## AlB5N6 (R32, rhombohedral), +2% equibiaxial strain in (0001)
MACE-MPA-0+D3(BJ) (machine-learned potential) results
V/N: 9.6 Å^3/atom

## zinc-blende SiGe
GFN1-xTB (tight binding) results
shear modulus (VRH average): 38.87 GPa
E_VRH: 99.67 GPa
energy relative to the Pmma phase: 17.65 meV/atom
polycrystalline Poisson's ratio ν (Hill average): 0.282
H_V (empirical estimate): 5.869 GPa

## LiCrTiO4 (Imma), +2.4% biaxial strain in the (010) plane, other dimensions held
GGA-PBEsol results
average nearest-neighbour interatomic distance: 1.982 Å
minimum distance from Cr to its nearest neighbors: 1.993 Å
maximum first-shell bond length around chromium: 2.011 Å

## LaCu2 (P6/mmm, hexagonal)
PET-OMat-S (machine-learned potential) results
V/N: 20.7 Å^3/atom
expt.: volume 20.81 Å³/atom (diffraction)

## B2NP (Cm, monoclinic), +1.5% equibiaxial strain in (001)
GGA-PBE results
remark: doubtful
CBM effective mass: 0.47 m_0

## Fe4Pt5Ni7 (P-4m2, tetragonal)
MACE-MPA-0 (machine-learned potential) results
elastic constant C44: 120.2 GPa

## NbPI (P3m1, trigonal)
PBE+D3(BJ) results
D_calc: 6.354 g/cm³
average nearest-neighbour interatomic distance: 2.606 Å
a: 3.526 Å
lattice parameter c: 6.087 Å
average distance from the P site to its 3 nearest neighbors: 2.469 Å

## PtIr3Si4 (P4mm, tetragonal)
GGA-PBE results
E_form: -0.51 eV per atom